Simulation summary

HSE06, of the electrons alone, at long wavelengths run on ZrNF (P21/c) finished: linear birefringence = 0.601, refractive index = 2.266
r²SCAN, from the Fermi surface run on L21 GaIr2Mn finished: direction-averaged plasma frequency = 4.51 eV
r2SCAN run on WMn2P12 (C2/c) finished: magnetic moment per atom = 0.00 Bohr magnetons per atom
r2SCAN run on Ba3Cl2Ga2O5 (I2_13, cubic) finished: V/N = 20.4 Å^3/atom
r2SCAN run on AuCdLa (P-62m, hexagonal) finished: density ρ = 9.84 g/cm³, decomposition energy (negative if stable) = -28 meV per atom, atomization energy per atom = 3.54 eV/atom, DOS at E_F = 0.82 per eV per atom
r2SCAN run on LiO5SiU (Pnma, orthorhombic) finished: V/N = 13.8 Å^3/atom
HSE06 run on BaIn2Se4 (Pnma, orthorhombic) finished: computed bandgap = 1.23 eV; vs experimental value: BaIn2Se4 (Fddd): band gap = 2.62 eV (single crystal, 11 K, optical energy gap)
r²SCAN+rVV10 run on Br2IRb (R-3m, rhombohedral) finished: V/N = 36.2 Å^3/atom